Simulation summary

crystal & system & functional & atomic volume [Å³ per atom] & observed \\
\hline
stannite-type SnHgCu$_{2}$Se$_{4}$ & +0.5% uniaxial deformation along [110] & r2SCAN & 24.7 & unstrained SnHgCu2Se4 (I-42m): volume = 24.25 Å³/atom (diffraction) \\